Calculated properties

Within PBE+U, KNiSiO4 (P63) is found to have a net moment of 0.0 μB/atom.
MnFe5 (P-3m1) (-0.75% biaxial strain in the (0001) plane) was studied in LDA, where its net moment equals 1.8 μB/atom.
Within PBEsol, tetragonal Ba₂FeHgS₄ (P4/mmm) (-1% biaxial strain in the (110) plane) is found to have a net moment of 0.4 μB/atom.
Within r2SCAN, Fe3NiB2 (Cmcm) (-2% biaxial strain in the (001) plane) is found to have a net moment of 1.2 μB/atom.
Within PBEsol, tetragonal Co₈Ta₃Ti (P4̄m2) is found to have a net moment of 0.2 μB/atom.
Within HSE06, orthorhombic Cd₂MnO₄ (Fmmm) is found to have a net moment of 0.0 μB/atom.
Within HSE06, tetragonal O₄TiV (I4̄m2) (+1.2% uniaxial strain along [001]) is found to have a net moment of 0.2 μB/atom.
MnSe (Cmc21) was studied in r2SCAN, where its net moment equals 0.0 μB/atom.
Within r2SCAN, monoclinic CoO₈Ta₂Zr (P2) is found to have a net moment of 0.2 μB/atom.
Within LDA, cubic Co₄NbTi (F4̄3m) (+1.5% biaxial strain in the (001) plane) is found to have a net moment of 0.0 μB/atom.
Within LDA, orthorhombic O₄VW (Cmmm) is found to have a net moment of 0.3 μB/atom.
Within r2SCAN, tetragonal Bi₂FeO₄ (P4/ncc) is found to have a net moment of 0.0 μB/atom.
Within PBE, CuGaF4 (Cmmm) (on the lattice of CuInF4) is found to have a net moment of 0.0 μB/atom.
CsRbNi2F8 (P4/nmm) was studied in PBE+U, where its net moment equals 0.0 μB/atom.
MnPS3 (C2/m) (+3% biaxial strain in the (001) plane) was studied in rSCAN, where its net moment equals 0.0 μB/atom.
Within PBEsol, monoclinic CdMnTe₂ (Cm) (-0.75% biaxial strain in the (001) plane) is found to have a net moment of 0.0 μB/atom.
cubic Co₂FeGa (Fm3̄m) was studied in PBEsol, where its net moment equals 1.2 μB/atom. Experimentally, it has a saturation moment per atom of 1.292 μB.
orthorhombic Co₃F₁₂MnRb₄ (Cmmm) was studied in PBE+U, where its net moment equals 0.1 μB/atom.
orthorhombic CoMn₃Ni₄ (Cmmm) was studied in PBE (remark: doubtful), where its net moment equals 1.8 μB/atom.
L12 FePd₃ was studied in optB88-vdW, where its net moment equals 1.1 μB/atom. Experiment gives it a saturation moment per atom of 1.09 μB (Cu3Au type, 0 K, ordered state).
Within LDA, MnAs2O6 (P-31m) is found to have a net moment of 0.6 μB/atom.
Within PBE, hexagonal Co₃FeLu₂ (P6₃/mmc) is found to have a net moment of 0.8 μB/atom.
orthorhombic BaNiO₃Rb (Cmce) was studied in r2SCAN, where its net moment equals 0.0 μB/atom.
Within PBE+U, trigonal BCrLaO₅ (P3₁) is found to have a net moment of 0.2 μB/atom.
Cd4Mn2Se3Te3 (Pm) (-3.6% biaxial strain in the (001) plane, other dimensions held) was studied in HSE06, where its net moment equals 0.8 μB/atom.
Within r2SCAN, monoclinic Ge₄Ir₃La₂Mn₃ (P2/m) (-0.75% biaxial strain in the (001) plane) is found to have a net moment of 0.7 μB/atom.
hexagonal Cs₂F₉KMn₂ (P6₃/mmc) was studied in PBE+U, where its net moment equals 0.6 μB/atom.
cubic lanthanum orthoferrite (Pm3̄m) (at 6 GPa) was studied in PBE (remark: doubtful), where its net moment equals 0.5 μB/atom. Measurements on LaFeO3 (orthorhombic perovskite, Pnma) at ambient pressure find a saturation moment per atom of 0.0088 μB (single crystal, in a saturating field, weak ferromagnetic moment of canted antiferromagnet, bulk).
orthorhombic Co₃Fe₂Pt₃ (Pmmm) was studied in PBE, where its net moment equals 1.5 μB/atom.
tetragonal Ga₆GdNa (P4/mmm) (-4.5% biaxial strain in the (110) plane, other dimensions held) was studied in PBE, where its net moment equals 0.9 μB/atom.
Within PBEsol, Mn3Fe5 (Cmm2) (+2.25% shear strain between [100] and [001]) is found to have a net moment of 1.6 μB/atom.
Pt2Fe3 (Immm) was studied in r2SCAN, where its net moment equals 2.0 μB/atom.